Calculated properties

Cu2HgSiS4 (space group I-42m) by r2SCAN+rVV10 => bulk elastic modulus 85 GPa
HfTi4N4 (space group I4/m) by r2SCAN => bulk elastic modulus 246 GPa
Sc$_{2}$BiTe (space group P6$_{3}$/mmc) by r2SCAN+rVV10 => bulk elastic modulus 68 GPa
AgSbSe (space group Pnma) by r2SCAN => bulk elastic modulus 43 GPa
YZnGa (space group P63/mmc) by r2SCAN => bulk elastic modulus 80 GPa
CuInSiS$_{4}$ (space group I$\bar{4}$) by r2SCAN+rVV10 => bulk elastic modulus 49 GPa
Ba$_{3}$Zn$_{2}$As$_{4}$ (space group C2/m) by r2SCAN+rVV10 => bulk elastic modulus 47 GPa
Bi24Sb2O41 (space group P222) by r2SCAN => bulk elastic modulus 55 GPa
Ga$_{2}$Si$_{2}$O$_{7}$ (space group P$\bar{1}$) by r2SCAN => bulk elastic modulus 137 GPa
LaPtIn (space group P-62m) by r2SCAN => bulk elastic modulus 94 GPa
ZrNbO$_{4}$ (space group C2/m) by r2SCAN+rVV10 => bulk elastic modulus 183 GPa
Zr6ZnBi2 (space group P-62m) by r2SCAN => bulk elastic modulus 108 GPa
Ho$_{2}$Pd$_{6}$Be (space group Fm$\bar{3}$m) by r2SCAN => bulk elastic modulus 144 GPa
KTbGeS$_{4}$ (space group P2$_{1}$) by r2SCAN => bulk elastic modulus 26 GPa
Ba$_{2}$Mn$_{2}$Bi$_{2}$O (space group P6$_{3}$/mmc) by r2SCAN+rVV10 => bulk elastic modulus 45 GPa
Sr$_{3}$Zn$_{2}$P$_{4}$ (space group C2/m) by r2SCAN+rVV10 => bulk elastic modulus 61 GPa
PaSc (space group P4/mmm) by r2SCAN+rVV10 => bulk elastic modulus 68 GPa
LiBiSnTe$_{3}$ (space group P3m1) by r2SCAN+rVV10 => bulk elastic modulus 36 GPa
Bi4(P2Se6)3 (space group P-1) by r2SCAN+rVV10 => bulk elastic modulus 24 GPa
SrMgBi2 (space group I4/mmm) by r2SCAN => bulk elastic modulus 34 GPa
Ca$_{3}$InN (space group Pm$\bar{3}$m) by r2SCAN => bulk elastic modulus 53 GPa
BaSiO$_{3}$ (space group P$\bar{1}$) by r2SCAN => bulk elastic modulus 66 GPa
BaAg$_{6}$Ge$_{2}$ (space group P4/mmm) by r2SCAN+rVV10 => bulk elastic modulus 79 GPa
SrMg$_{5}$In$_{2}$ (space group Immm) by r2SCAN => bulk elastic modulus 37 GPa
Cu$_{6}$CrO$_{8}$ (space group Fm$\bar{3}$m) by r2SCAN+U => bulk elastic modulus 155 GPa
Mg$_{2}$TeSe (space group P$\bar{4}$m2) by r2SCAN => bulk elastic modulus 43 GPa
SrFe$_{2}$As$_{2}$ (space group I4/mmm) by r2SCAN => bulk elastic modulus 61 GPa [measured: bulk modulus 63.63 GPa (powder, 295 K, synchrotron X-ray diffraction in helium)]
BiCu$_{3}$Se$_{4}$ (space group I$\bar{4}$2m) by r2SCAN+rVV10 => bulk elastic modulus 67 GPa
Fe4Ni5 (space group I4/mmm) by r2SCAN => bulk elastic modulus 198 GPa
μ-Nb$_{6}$Co$_{7}$ (space group R$\bar{3}$m) by r2SCAN => bulk elastic modulus 201 GPa
Ba$_{8}$Pt$_{3}$P (space group R$\bar{3}$m) by r2SCAN => bulk elastic modulus 15 GPa
Cd2Si2AsP3 (space group C2) by r2SCAN => bulk elastic modulus 79 GPa